PBE predicts that the neutral point defect Va_Si in C2SiW (P63mc, #186) (32 atoms per supercell, pure elements as reference) (remark: doubtful: it includes the strain energy of another functional's geometry) has an E_f of 3.65 eV.

optB86b-vdW predicts that the neutral point defect Va_O (site 1 of 3) in GeO8Si3 (Cmmm, #65) (24 atoms per supercell, pure elements as reference) (remark: doubtful: it includes the strain energy of another functional's geometry) has an E_f of 5.47 eV.

PBEsol predicts that YAl5N6 (C2/m) has a hole eff. mass (directional harmonic avg.) of 0.484 m0.

AM05 gives the (001) surface of MnP-type PtGe (Pnma) (9.1 Å film) a DOS within ~0.2 eV of E_F of 0.441 states/eV per atom.

LDA predicts that a (010)-oriented surface of Cl5K3Na2 (Immm, #71) (9.1-Å-thick slab) (remark: doubtful: it includes the strain energy of another functional's geometry) has a specific surface energy of 0.20 J/m².

PBE gives a (11-20)-oriented surface of GePt2SiZr2 (R3m, #160) (8.7-Å-thick slab) a specific surface energy of 1.90 J/m².

In the lab, CoFe (Pm-3m) shows a saturation moment per atom of 2.35 μB (CsCl type (B2), atomically ordered). PBE gives B2 CoFe a net magnetic moment μ of 2.24 μ_B/atom.

PBEsol gives the neutral point defect Va_Zn in O3SiZn (R32, #155) (periodic cell with 40 atoms) (remark: doubtful: the moment doesn't fit the electron count, so bands are partly filled on this k-mesh) a total spin moment per cell of 1.802 μ_B and a largest local spin magnetic moment μ_spin of 0.172 μ_B.

PET-OMat-S+D3(BJ) (machine-learned potential) predicts that a (11-20)-oriented surface of SSeZn2 (R3m, #160) (4.0-Å-thick slab) has a specific surface energy of 0.49 J/m².

PBE predicts that the neutral point defect In_As in AsIn2P (P-4m2, #115) (periodic cell with 32 atoms) has a mean outward displacement of first-shell atoms from the defect site of 0.117 Å and a max. displacement of host atoms of 0.181 Å.

As measured, Pt3V (Pm-3m) has a saturation moment per atom of 0.025 μB (4.2 K, high-field magnetization to 150 kOe). PBE predicts that Pt3V (Pm-3m, #221) has a net magnetic moment μ of 0.31 μ_B/atom.

PBE predicts that a (001) film of O2Ti (thickness ~9 Å, Se replacing the outermost O atoms) has a DOS within ~0.2 eV of E_F of 0.461 states/eV per atom, a spin polarisation of the electronic states near the Fermi level of 59.51 % and a largest local spin magnetic moment μ_spin of 0.381 μ_B.

vdW-DF2 gives a (11-20)-oriented surface of Br2CsK (P-3m1, #164) (7.1-Å-thick slab) (remark: doubtful: it includes the strain energy of another functional's geometry) a specific surface energy of 0.31 J/m².

HSE06@PBE predicts that Bi2Li9Sb (Immm, #71) has a calculated direct gap E_g,dir of 1.055 eV.

LDA gives CdCuO8SSe (Cm, #8) a DOS within ~0.4 eV of E_F of 0.249 states/eV per atom, a spin polarisation of the electronic states near the Fermi level of -55.18 % and a largest local spin magnetic moment μ_spin of 0.551 μ_B.

When Ta2O5 (phase not stated) is measured, the electron affinity is 3.3 eV. PBEsol predicts that the (100) surface of Ta2O5 (Pmmn) (5.8 Å film) has an electron affinity χ of 3.82 eV.

PBE gives the (110) surface of AlSb (F-43m) (8.8 Å film) an average nearest-neighbor distance of 2.683 Å, a film thickness measured between the outermost atomic centers of 7.188 Å and a min. internuclear distance of 2.671 Å.

r2SCAN predicts that NbS4W (P-6m2, #187) has a DOS within ~0.4 eV of E_F of 0.348 states/eV per atom.

PET-OMAD-S (machine-learned potential) gives GeSi2Sn (P3m1, #156) a formation energy of 0.10 eV atom⁻¹.

r2SCAN predicts that a sheet of TiMoTe4 (C2/m) (2 layers) has an E_vac − E_F of 5.18 eV.

HSE06@PBE predicts that Mg2GaAl3O8 (R-3m) has a calculated VBM–CBM gap of 6.25 eV.

PBEsol gives a (001)-oriented surface of B1 NSc (11.2-Å-thick slab) an E_vac − E_F of 3.57 eV.

PBE+D3(BJ) gives Hf2ZrS6 (C2/m) an average volume per atom of 21.7 Å^3/atom.

PET-OMAD-S (machine-learned potential) gives the point defect Ba_Cs in Cl4CsK3 (C2/m, #12) (1/4 substitution) a substitution energy of -1.07 eV.